Mg5CoS6 [C2/m, No. 12] was studied in PET-OMat-S (machine-learned potential), where its heat of formation equals -1.16 eV atom⁻¹.
Within PBEsol, ZrVCu2Ge4 [P4mm, No. 99] is found to have a heat of formation of -0.36 eV atom⁻¹.
Within rSCAN, WVSe4 [Cmm2, No. 35] (remark: doubtful: it includes the strain energy of another functional's geometry) is found to have a heat of formation of -0.68 eV atom⁻¹.
Within SCAN, BeAg2F4 [I-42m, No. 121] is found to have a heat of formation of -2.13 eV atom⁻¹.
ordered CoSi0.5Ge0.5 [P21, No. 4] was studied in r²SCAN, where its heat of formation equals -0.24 eV atom⁻¹.
Within PBEsol, ZnNi3 [I4/mmm, No. 139] is found to have a heat of formation of -0.12 eV atom⁻¹.
Within HSE06, YNi2P2 [P4/nmm, No. 129] (remark: doubtful: it includes the strain energy of another functional's geometry) is found to have a heat of formation of -1.08 eV atom⁻¹.
Au5Cu4Ge2Sb [P3m1, No. 156] was studied in PET-OMat-S (machine-learned potential), where its heat of formation equals 0.05 eV atom⁻¹.
Within r²SCAN, Sr2Cr3O3S2 [Pbam, No. 55] (remark: doubtful: it includes the strain energy of another functional's geometry) is found to have a heat of formation of -2.01 eV atom⁻¹.
Within PET-OMat-S (machine-learned potential), HfV3Co4Si4 [Pm, No. 6] is found to have a heat of formation of -0.64 eV atom⁻¹.
Na2InAlTe4 [I-4, No. 82] was studied in HSE06, where its heat of formation equals -0.77 eV atom⁻¹.
NaAl2TaO6 [R-3] was studied in BEEF-vdW, where its heat of formation equals -2.73 eV atom⁻¹.
Within HSE06, Hf2Ru2SiGe3 [Amm2] is found to have a heat of formation of -0.53 eV atom⁻¹.
Within PET-OMat-S (machine-learned potential), Na2GeMoN4 [I-4, No. 82] is found to have a heat of formation of -0.41 eV atom⁻¹.
LiAlO2 (lithium aluminate) [Cm, No. 8] was studied in RPA@r2SCAN, where its heat of formation equals -2.90 eV atom⁻¹. Experimentally, LiAlO2 (P41212) has a formation enthalpy of -1190 kJ/mol (298 K, Kubaschewski's thermochemical tables).
LiAgSO4 [I-4] was studied in PBEsol, where its heat of formation equals -1.45 eV atom⁻¹.
Within GAM, CO2 (carbon dioxide) [P42/mnm, No. 136] (input structure in space group P42/mnm) (remark: doubtful: it includes the strain energy of another functional's geometry) is found to have a heat of formation of -1.30 eV atom⁻¹.
Within PBEsol, RbLiMgSe2 [I-4m2, No. 119] is found to have a heat of formation of -1.28 eV atom⁻¹.
Within PBEsol, CoNi4 [R-3m, No. 166] is found to have a heat of formation of 0.00 eV atom⁻¹.
Within r2SCAN+D3(BJ), CCl2Se4 [Pna21, No. 33] (remark: doubtful: it relaxed to a cell whose proportions differ from the given one's by over 8%) is found to have a heat of formation of 0.01 eV atom⁻¹.
Pb3P2O8 [C2/m, No. 12] was studied in r2SCAN+rVV10, where its heat of formation equals -2.16 eV atom⁻¹. When Pb3P2O8 (hexagonal) is measured, the formation enthalpy is -2595.3 kJ/mol (298 K).
SrLaVO4 [Cmmm, No. 65] was studied in r²SCAN, where its heat of formation equals -3.21 eV atom⁻¹.
Within r²SCAN, Hf2Nb2WC5 [R3m, No. 160] is found to have a heat of formation of -0.72 eV atom⁻¹.
Within r²SCAN, Mg4Pt3Cd [P4/mmm, No. 123] is found to have a heat of formation of -0.72 eV atom⁻¹.
Within r²SCAN, IrAsTe [Pmn21] is found to have a heat of formation of -0.50 eV atom⁻¹.
AlGeP [P3m1, No. 156] was studied in PBEsol, where its heat of formation equals -0.33 eV atom⁻¹.
Hf3B2N [P-3m1, No. 164] was studied in PBEsol, where its heat of formation equals -1.02 eV atom⁻¹.
Fe7Co3PdNi3 [P4mm, No. 99] was studied in PET-OMat-S (machine-learned potential), where its heat of formation equals -0.01 eV atom⁻¹.
Mg3Cd2HgTe6 [Cm, No. 8] was studied in vdW-DF2 (remark: doubtful: it includes the strain energy of another functional's geometry), where its heat of formation equals -0.62 eV atom⁻¹.
CrNi12Sn3 [P4/mmm, No. 123] was studied in SevenNet-l3i5 (machine-learned potential), where its heat of formation equals -0.17 eV atom⁻¹.
Within r2SCAN+D3(BJ), H3PS4 [Cm, No. 8] is found to have a heat of formation of -0.23 eV atom⁻¹.
CuZnScO3 [P3m1, No. 156] was studied in rev-vdW-DF2, where its heat of formation equals -1.98 eV atom⁻¹.